Simulation summary

With r2SCAN, we obtain for LiSc3Al2 in #164 a V/N of 20 Å3/atom. With r2SCAN linear response, mean field, we obtain for Ba2FeAuO6 in Fm-3m (transition: Néel) a mean-field Néel temperature T_N from linear-response theory of 433 K. Calculations on WReSi in #62 (spin polarization neglected) with r2SCAN yield a V/N of 14 Å3/atom. With r2SCAN+rVV10, we obtain for LaPdBi2 in #129 a V/N of 27 Å3/atom. With r2SCAN, we obtain for YVO3 in #62 a largest atom-resolved magnetic moment of 1.44 μB, a magnetic polarization J of 0.00 T and a min(E_non-FM) − EFM of -7 meV per magnetic atom. In the lab, YVO3 (Pnma) shows an ordered moment of 1.72 μB (low-temperature perovskite phase (below 75 K), single crystal, for V, neutron diffraction magnetic refinement). With r2SCAN, we obtain for LiBaAlSb2 in #156 a calculated band gap Eg of 0.1 eV. With PBE, we obtain for the (0001) face of LiIr in #187 a surface energy γ of 1.3 J/m². With PBE, we obtain for Cs2PtP2 in #63 an E_form of -0.6 eV/atom. With r2SCAN, we obtain for SrEuAs in #139 a largest atom-resolved magnetic moment of 7.07 μB, a magnetic polarization J of 0.97 T, an absolute DOS spin polarization at EF of 50 % and a min(E_non-FM) − EFM of 2 meV per magnetic atom. Calculations on Rb2O2 in Immm with an optimally tuned hybrid with spin-orbit coupling yield a calculated band gap Eg of 5.3 eV. With r2SCAN, we obtain for AuThNTe in #129 a net magnetization of 0.0 μB per atom. Calculations on WNiB in #63 with r2SCAN yield a formation energy ΔEcp relative to the most competing phases of 105 meV atom⁻¹ and a N(EF) of 0.49 per eV per atom. Calculations on Fe2Ir in #129 with r2SCAN yield a largest atom-resolved magnetic moment of 3.25 μB, a magnetic polarization J of 2.08 T, an absolute DOS spin polarization at EF of 25 % and a min(E_non-FM) − EFM of 35 meV per magnetic atom. With r2SCAN, we obtain for GeTa2Te4 in #14 a V/N of 28 Å3/atom. With GW (G0W0 from r2SCAN), we obtain for KP3O8 in #147 a calculated band gap Eg of 9.1 eV. With r2SCAN+rVV10, we obtain for CuGaI4 in Pc a V/N of 35 Å3/atom. Measurements on CuGaI4 (I-4) find a volume of 35.91 Å³/atom (diffraction). Calculations on Ba2AlMoO6 in Fm-3m with r2SCAN yield a net magnetization of 0.1 μB per atom. With r2SCANh, we obtain for matlockite (PbClF) in #129 a net magnetization of 0.0 μB per atom. Calculations on Sb in #15 with PBE yield a net magnetization of 0.0 μB per atom. Calculations on Fe5Al3O12 in #7 with r2SCAN yield a calculated min. direct gap of 1.60 eV. With HSEsol, we obtain for Li2PbF6 in #150 a calculated band gap Eg of 5.8 eV. Calculations on Ca3Co5O10 in #8 with r2SCAN+U yield a calculated min. direct gap of 1.40 eV. With r2SCAN+rVV10, we obtain for ordered NiSe1.5S0.5 in #4 an E_form of -0.3 eV/atom. Calculations on 1T-ZrS2 in #164 with PBE yield a V/N of 27 Å3/atom. With PBE, we obtain for HoRhPb in #189 a V/N of 22 Å3/atom. With r2SCAN, we obtain for MgNi2H6 in P6/mmm an E_form of -0.1 eV/atom. With r2SCAN, we obtain for B2SeS in R3m a crystallographic density Dx of 3.49 g/cm³, a formation energy ΔEcp relative to the most competing phases of 43 meV atom⁻¹ and a cohesive energy Ec of 4.78 eV/atom. With r2SCAN+U, we obtain for LuCrO3 in #148 an E_form of -3.1 eV/atom. With r2SCAN, we obtain for Li2MnIn in #225 a largest atom-resolved magnetic moment of 4.30 μB, a magnetic polarization J of 0.73 T, an absolute DOS spin polarization at EF of 38 % and a min(E_non-FM) − EFM of 50 meV per magnetic atom. With r2SCAN+rVV10, we obtain for Cs2AgCrI6 in #164 a largest atom-resolved magnetic moment of 3.12 μB, a magnetic polarization J of 0.00 T and a min(E_non-FM) − EFM of -6 meV per magnetic atom. With HSE06, we obtain for ordered Hf0.5Zr0.5OS in #99 a calculated min. direct gap of 1.77 eV. Calculations on HfTaBe4C4 in #164 with r2SCAN yield a net magnetization of 0.0 μB per atom.